Within PBEsol, BiSnSbTe₄ (R3m, #160) is found to have a calculated minimum direct energy gap of 0.202 eV.

A neutral titanium antisite on the aluminum site (next to 8 Al and 4 Ti) in r-Al₂Ti (24-atom cell) was studied in LDA, where its DOS near E_F (about ±0.4 eV) equals 0.583 states/eV per atom.

Within PBE, the Ni-Au-Sn compound NiAuSn₂ (P3̄m1, #164) is found to have a lattice parameter along the a axis of 4.179 angstrom, a cell parameter along the c axis of 5.349 angstrom, a density of 10.12 g/cm^3, a mean nearest-neighbour distance of 2.667 angstrom and a shortest interatomic distance of 2.665 angstrom. When it is measured, a = 4.124, c = 5.292 Å (single crystal, X-ray diffraction).

Within PET-OMat-S (machine-learned potential), Hf substituting for Nb in Ta2NbN3 (P-6) (1 in 6) is found to have a ΔE_sub of -1.43 eV.

The (110) face of B11 AgZr (P4/nmm, #129) (9.7 Å film) was studied in r²SCAN, where its mean nearest-neighbour distance equals 2.860 angstrom, its vertical distance between the film's topmost and bottommost nuclei equals 7.438 angstrom and its shortest interatomic distance equals 2.814 angstrom.

Within HSE06, a nanosheet of bismuth telluride (Bi₂Te₃) (R3̄m, #166) (2 layers) is found to have an electron affinity χ of 4.34 eV. Experiment gives Bi2Te3 (R-3m) an electron affinity of 5.2 eV.

Within LDA, a nanosheet of indium sulfide (InS) (C2/m, #12) (5 layers) is found to have a hole eff. mass (directional harmonic avg.) of 0.789 m0.

The (10-10) surface of Zr3CN2 (P-3m1) (5.6 Å film) was studied in LDA, where its vacuum work function equals 3.27 eV.

Within optB88-vdW, the (112̄0) face of AlInNSb (P3m1, #156) (3.9 Å film) is found to have a calculated band gap of 1.38 eV.

Within r²SCAN, the neutral carbon interstitial in orthorhombic RuB₂ (24-atom cell) is found to have a DOS near E_F (about ±0.4 eV) of 0.249 states/eV per atom.

Within PBE, a sheet of TaSe2 is found to have a vacuum work function of 5.40 eV.

Within MACE-MPA-0 (machine-learned potential), a neutral nitrogen vacancy defect (next to 2 Mo and 4 W) in ordered W₀.₅Mo₀.₅N (Pmm2, #25) (32-atom cell, from the pure elements) is found to have a defect formation enthalpy ΔH_f of 1.43 eV.

Within PBE+D3(BJ), InPN₂ (P3m1, #156) is found to have a formation energy from the elements of 0.29 eV/atom.

AlGa₂PAs₂ (I4̄m2, #119) was studied in HSE06@PBE, where its calculated band gap equals 2.11 eV.

The (112̄0) face of Zn₂BeS₂Se (P3m1, #156) (5.6 Å film) was studied in PBEsol, where its electron affinity χ equals 3.91 eV.

Within LDA, the (100) surface of HfO2 (P42/nmc) (5.3 Å film) is found to have a mean nearest-neighbour distance of 2.071 angstrom, a vertical distance between the film's topmost and bottommost nuclei of 3.577 angstrom and a shortest interatomic distance of 2.020 angstrom.

A chlorine-on-selenium substitution in NbMoS₂Se₂ (P6̄m2, #187) (12.5% Cl) was studied in PBE+D3(BJ), where its lattice parameter along the a axis equals 3.278 angstrom, its cell parameter along the c axis equals 12.13 angstrom, its average distance from the dopant site to its 3 nearest neighbors equals 2.457 angstrom and its relative change in volume per atom equals -1.404 %.

Within PBE, a neutral nitrogen vacancy defect (site 3 of 3) in titanium tantalum nitride (Ti₂TaN₃) (P3̄m1, #164) (48-atom cell) is found to have a DOS near E_F (about ±0.4 eV) of 0.417 states/eV per atom.

ordered GaAs₀.₂₅P₀.₇₅ (P4̄3m, #215) was studied in PBE, where its lattice parameter along the a axis equals 5.565 angstrom.

magnesium cadmium zinc oxide (MgCdZn₂O₄) (Pm, #6) was studied in HSE06, where its calculated band gap equals 2.25 eV.

The (112̄0) face of ZrCaNP (R3m, #160) (5.3 Å film) was studied in PBE, where its electron affinity χ equals 2.89 eV.

platinum telluride (PtTe₂) (C2/m, #12) was studied in PBE+D3(BJ), where its DOS near E_F (about ±0.4 eV) equals 0.384 states/eV per atom, its directionally averaged bare plasma frequency equals 4.947 eV and its direction-averaged ρλ equals 15.70 10⁻¹⁶ Ω m². In the lab, PtTe2 (P-3m1) shows a plasma energy of 3.43 eV (in the basal plane, at 10 K, from infrared reflectivity, on a single crystal).

Within r²SCAN, a neutral silicon vacancy defect in Cd₂SiGeAs₄ (I4̄, #82) (32-atom cell, from the pure elements) is found to have a defect formation enthalpy ΔH_f of 3.08 eV.

Within PBE+D3(BJ), a neutral Al-on-Ga antisite in GaAlO3 (R3c) (40-atom cell, from the pure elements) (remark: doubtful: it includes the strain energy of another functional's geometry) is found to have a defect formation enthalpy ΔH_f of -2.96 eV.